Simulation summary

PET-OMat-S (machine-learned potential) run on In3GaN2As2 (Fmm2) finished: bulk modulus B = 76 GPa
PET-OMat-S (machine-learned potential) run on orthorhombic ordered In0.5Ga0.25Al0.25Sb0.5As0.5 (Pmm2) finished: aggregate compressional wave velocity VP = 4.035 km s⁻¹, transverse wave speed cT in a polycrystalline solid = 2.269 km s⁻¹, θD from elastic constants = 242.5 K
PBEsol run on orthorhombic As2NiTe2Zn(1 0 0) slab (Pmn21), d_slab = 8.7 Å finished: surface energy γ = 0.18 J/m^2
PBE run on MnP-type PtSi(0 1 0) slab, d_slab = 7.3 Å finished: N(E) within ~0.2 eV of EF = 0.400 states/eV per atom
PET-OMat-S (machine-learned potential) run on triclinic Al2As3Ga4P3 (P1) finished: bulk modulus B = 69 GPa
PBEsol run on monoclinic Ge2Sb2Te5(0 1 0) slab (Cm), d_slab = 6.0 Å finished: E_vac − E_CBM = 3.86 eV
PBEsol run on monoclinic ordered YSc0.5In1.5N3 (C2), carbon-for-nitrogen substitution (site 3 of 3), doped with 5.56% carbon finished: a-axis length = 5.799 Å, unit cell dimension b = 9.886 Å, lattice constant c = 5.799 Å, ⟨dNN⟩ (dopant site, 6-fold coordination) = 2.370 Å, ΔV/V (per-atom volumes) = 0.548 %
HSE06@PBE run on hexagonal In2S3 (P61), gallium-for-indium substitution (5-fold site), on 1 of 12 sublattice sites finished: calculated maximum gap around the Fermi energy = 2.655 eV, calculated occupied-unoccupied gap = 2.655 eV; vs observed: undoped In2S3 (I41/amd): band gap 2.12 eV (powder, optical characterisation)
r²SCAN run on HfPdBi (I4mm), neutral Bi-on-Pd antisite, 27-atom cell, from the pure elements finished: energy of formation = 2.15 eV
PBE run on monoclinic PbSSnTe(0 1 0) slab (Cm), d_slab = 4.4 Å finished: E_vac − E_CBM = 3.44 eV
PET-OMAD-S (machine-learned potential) run on monoclinic ordered In0.75Al0.25N (Pm) finished: cell volume per atom = 14.1 Å³ per atom
PBE run on rhombohedral AlCu (R-3m), zinc-for-aluminum substitution, on 1 of 16 sublattice sites (remark: doubtful: it includes the strain energy of another functional's geometry) finished: substitution energy E_sub = 0.19 eV